Calculated properties

Calculations on Ge2 Pd6 Si1 (P$\bar{6}$, #174) (biaxially strained by +0.5% in the (0001) plane) with revPBE yield a mean density of states in a window of roughly ±0.2 eV centred on E$_F$ of 0.219 states/eV per atom. Calculations on trigonal Te (biaxially strained by +0.8% in the (0001) plane) with rev-vdW-DF2 yield a strain energy per atom of 0.416 meV per atom and an average in-plane stress (tensile positive) of 0.267 GPa. In experiments on W (Im-3m), the shear modulus is 151.4 GPa (single crystal, maximum over crystal directions), the Young's modulus is 407 GPa (wire), the C11 is 522.4 GPa (bcc, 298 K) and the C12 is 198 GPa (cubic, single crystal, 293 K). Calculations on alpha-W with AM05 yield a mean density of states in a window of roughly ±0.2 eV centred on E$_F$ of 0.441 states/eV per atom, an average Fermi velocity of 8.298 10⁵ m/s, a VRH shear modulus G of 161.3 GPa, an isotropic Young's modulus in the Voigt–Reuss–Hill (VRH) scheme of 417.2 GPa, a C11 of 565.8 GPa and a C12 of 222.1 GPa. With DFT (PBEsol), we obtain for ordered Hf$_{0.5}$Ti$_{0.5}$O$_2$ (I$\bar{4}$m2, #119) (uniaxially strained by -1% along [001]) a wavenumber of the lowest-lying optical phonon at the Brillouin zone centre (negative if imaginary) of -112.2 cm^-1. With r2SCAN meta-GGA, we obtain for a sheet of ZrNCl (+1.2% biaxial strain in its plane) a computed E$_{gap}$ of 2.15 eV. Calculations on HgBiO2 (P4mm) (at 2 GPa) with DFT (PBE) yield a mean density of states in a window of roughly ±0.2 eV centred on E$_F$ of 1.030 states/eV per atom and an average Fermi velocity of 1.533 10⁵ m/s. With LAK, we obtain for ordered RuGe$_{0.75}$Si$_{0.25}$ (R3, #146) (biaxially strained by +2% in the (11$\bar{2}$0) plane) a computed E$_{gap}$ of 0.18 eV. Calculations on GeTiSe4 (Cmmm) with DFT (PBE) yield a density of 5.091 g cm⁻³, an average nearest-neighbour interatomic distance of 2.541 angstrom, a lattice parameter along the a axis of 8.543 angstrom, a unit-cell edge length b of 8.771 angstrom, a length of lattice vector c of 3.799 angstrom and a ⟨d⟩ from the Se site to its 3 NNs of 2.574 angstrom. Experiment gives unstrained LuAu2In (Fm-3m) a volume of 19.84 Å³/atom (diffraction). Calculations on L21 LuAu$_2$In (biaxially strained by +1.5% in the (001) plane) with r2SCAN meta-GGA yield an atomic volume of 20.4 Å³ per atom. With DFT (PBEsol), we obtain for ordered Sn$_{0.5}$Si$_{0.5}$Se$_2$ (C2, #5) (biaxially strained by +0.5% in the (001) plane) a distance from Si to its farthest first-shell neighbor of 2.301 angstrom and an out-of-plane strain normal to (001) of -0.320 %. Calculations on W2Re (Fmmm) with DFT (PBEsol) yield a mean density of states in a window of roughly ±0.2 eV centred on E$_F$ of 0.745 states/eV per atom and an average Fermi velocity of 6.733 10⁵ m/s. Calculations on F8 Mg1 Mn3 (Immm, #71) with DFT (PBE) yield a lattice parameter along the a axis of 6.534 angstrom, a unit-cell edge length b of 6.895 angstrom, a length of lattice vector c of 6.898 angstrom, a density of 3.645 g cm⁻³ and an average nearest-neighbour interatomic distance of 2.062 angstrom. Calculations on an atomically thin sheet of Hf1 S4 Sn1 with DFT (PBE) yield a computed E$_{gap}$ of 0.29 eV. With REBO (force field), we obtain for an atomically thin sheet of Mo1 S2 (isotropic in-plane strain of +3.6%) a strain energy per atom of 43.96 meV per atom and an average in-plane stress (tensile positive) of 6.304 N/m. With PBE+D3(BJ), we obtain for S2 Se2 Sn1 W1 (P3m1, #156) a density of states at the Fermi level of 0.243 states/eV per atom. With DFT-LDA, we obtain for NiAs-type MnSe (biaxially strained by +1% in the (0001) plane) a wavenumber of the lowest-lying optical phonon at the Brillouin zone centre (negative if imaginary) of 106.6 cm^-1. Calculations on Co1 Ni1 Si3 Ti1 (R3m, #160) with PET-OMat-S (machine-learned potential) yield an atomic volume of 13.8 Å³ per atom. With r2SCAN meta-GGA, we obtain for NiAs-type CoSb (P63/mmc) a mean density of states in a window of roughly ±0.2 eV centred on E$_F$ of 0.605 states/eV per atom and an average Fermi velocity of 5.455 10⁵ m/s. With DFT (PBEsol), we obtain for L11 NiCu a lattice parameter along the a axis of 2.473 angstrom, a length of lattice vector c of 12.20 angstrom, a density of 9.423 g cm⁻³ and an average nearest-neighbour interatomic distance of 2.473 angstrom. With rev-vdW-DF2, we obtain for F2 H4 N2 Sn1 (C2/m, #12) (shear strain of +0.75% between the [001] and [010] directions) (remark: doubtful) a hole effective mass (harmonic mean over directions) of 1.027 m0. With DFT (PBEsol), we obtain for C2 Si1 Ti1 (P3m1, #156) (with the lattice vectors of HfSiC$_2$) (remark: without LO-TO splitting) a highest Γ-point phonon frequency of 699 cm^-1. Measurements on unstrained InP (sphalerite, F-43m) find a band gap of 1.35 eV (at Γ). Calculations on zinc blende InP (F$\bar{4}$3m, #216) (biaxially strained by -4.5% in the (001) plane) with GW (G0W0 from PBE) yield a computed lowest direct bandgap of 0.998 eV. Calculations on Ge2 O6 Sn1 Zr1 (Amm2, #38) with LAK yield a hole effective mass (harmonic mean over directions) of 1.152 m0. With r2SCAN meta-GGA, we obtain for Ge7 Se1 Te6 (R3, #146) (ε$_{biax}$ = -3.6% in the (0001) plane, all other strains zero) (remark: doubtful) a strain energy per atom of 27.72 meV per atom.